Computed values

According to hybrid DFT (HSE06), cubic La3Ag3Sb4 (I-43d, no. 220) has a calculated band gap of 0.82 eV. According to r2SCAN+rVV10, a (110) slab of tetragonal Ga3(BN4O12)(NO2)4(NO3)12 (I-4, no. 82) has a surface energy of 0.18 J m⁻². As measured, CsAs3O8 (C2/c) has a volume of 14.53 Å³/atom (293 K, diffraction). At the DFT (r2SCAN) level, monoclinic CsAs3O8 (C2/c, no. 15) shows a cell volume per atom of 14.7 Å³/atom. At the DFT (r2SCAN) level, the (001) surface of Y4Al2O9 (P21/c) shows a surface energy of 1.40 J m⁻². According to r2SCAN+rVV10, trigonal Zn3Ga2Se6 (P3m1, no. 156) has a ΔHf of -0.66 eV/atom. At the DFT (r2SCAN) level, a (111) slab of tetragonal Sc2TcSi2 (P4/mbm, no. 127) shows a surface energy of 2.00 J m⁻². According to r2SCAN+rVV10, monoclinic InSbTe3 (P21/m, no. 11) has a cell volume per atom of 32.2 Å³/atom. According to DFT (r2SCAN), orthorhombic Fe3GaAl2 (Pmmm, no. 47) has a volume increase of the magnetic state relative to the nonmagnetic state of 9.52 % and a magnetic deformation proxy of 7.07 %. According to DFT (r2SCAN), monoclinic Ca3Pd7Si4 (C2/m, no. 12) has a ρ of 6.77 g cm⁻³, a formation energy with respect to competing phases of 42 meV/atom, a cohesion energy of 4.62 eV/atom and a DOS at EF of 0.43 per eV per atom. At the a hydrogen-like model (on r2SCAN+rVV10's band mass) level, a F_i center in sulphotsumoite (Bi3Te2S) (remark: a hydrogen-like estimate) shows an acceptor ionization energy of 0.00 eV and an energy separation between the deepest defect level and the nearest band edge of 0.00 eV. At the DFT (r2SCAN) level, a (011) slab of orthorhombic TbIrGa3 (Pnma, no. 62) shows a surface energy of 1.34 J m⁻². According to the study of a defect (r2SCAN, against HSE06's band edges, with one trapped carrier's self-interaction removed), Sc on Ti's site in Ti2SnO6 (P-31m) has a defect formation energy E_f (EF at midgap, most favorable chemical potentials) of 1.12 eV. At the band alignment in G0W0 (on r2SCAN's bands) level, a (110) slab of tetragonal HgCdSe2 (I-42d, no. 122) shows a G0W0 ionization potential of 6.35 eV and an E_vac − E_CBM (G_0W_0) of 5.79 eV. At the HSE06's gap, shifted by Allen-Heine-Cardona theory (r2SCAN) and a learned potential's expansion (of a structure that only it relaxed) level, ZnSe (zinc selenide) shows a renormalized bandgap at 300 K with phonons from r²SCAN of 2.25 eV. According to r2SCANh, Sr16Ge15RuO48 (Fm-3m) has a calculated band gap of 0.95 eV. At the hybrid DFT (HSE06) level, tetragonal K2PdF5 (P4/mmm, no. 123) shows a calculated band gap of 2.84 eV. According to r2SCAN+rVV10, the (0001) surface of Te4O9 (R-3) has an ionisation energy of 6.93 eV. According to DFT (r2SCAN), a (211) slab of cubic Ti3Pd (Pm-3n, no. 223) has a r2SCAN E_ads(H2S, molecular) of -1.10 eV. According to r2SCAN+rVV10, tetragonal KAgTe (P4/nmm, no. 129) has a ρ of 5.11 g cm⁻³, a formation energy with respect to competing phases of 15 meV/atom and a cohesion energy of 2.93 eV/atom. According to r2SCAN+rVV10, a (112) slab of tetragonal BeZnSn2As4 (I-4, no. 82) (remark: may be polar) has a surface energy of 0.96 J m⁻². At the r2SCAN, against HSE06's band edges level, Co on Ag's site in Ag2CdSiS4 (I-42m) shows a donor level below the CBM of 0.77 eV, an energy separation between the deepest defect level and the nearest band edge of 0.77 eV, a defect emission peak energy of 1.09 eV and a classical capture barrier height in the configuration coordinate diagram of 1.25 eV. According to hybrid DFT (HSE06), hexagonal BaSn3O4 (P-62c, no. 190) has a calculated Eg^dir of 2.58 eV, a calculated band-gap energy (incl. SOC) of 2.57 eV, a ρ of 5.92 g cm⁻³ and a formation energy with respect to competing phases of 34 meV/atom. In experiments on Ga2S3 (Cc), the cohesive energy is 3.92 eV per atom (heats of formation). In experiments on Ga2S3 (β), the density is 3.63 g/cm³ (300 K). According to r2SCAN+rVV10, rhombohedral Ga2S3 (gallium(III) sulfide) (R-3m, no. 166) has a ρ of 4.15 g cm⁻³, a formation energy with respect to competing phases of 144 meV/atom and a cohesion energy of 3.73 eV/atom. According to DFT (r2SCAN), a (001) slab of orthorhombic Sr4Zr3O10 (Pbca, no. 61) has a surface energy of 0.78 J m⁻².